Simulation summary

As measured, LaScO3 (Pnma) at ambient pressure has a volume of 13.31 Å³/atom (diffraction).
Q: What does CHGNet 0.3.0 (machine-learned potential) give for LaScO$_3$ [C2/m] (at 9 GPa)?
A: The mean atomic volume is 13.4 A^3/atom.

Q: What does DFT-PBE give for LaFe$_2$P$_2$ [I4/mmm]?
A: The mean atomic volume is 15.9 A^3/atom.

Q: What does vdW-DF-cx give for VPtS$_2$Se$_2$ [P-3m1] ((0001) biaxial strain, ε = +0.8%)?
A: The calculated E$_{gap}$ is 0.00 eV.

Q: What does DFT-PBE give for ordered SnS$_{1.25}$Se$_{0.75}$ [Pm]?
A: The reciprocal of the direction-averaged inverse hole effective mass is 0.598 m_0.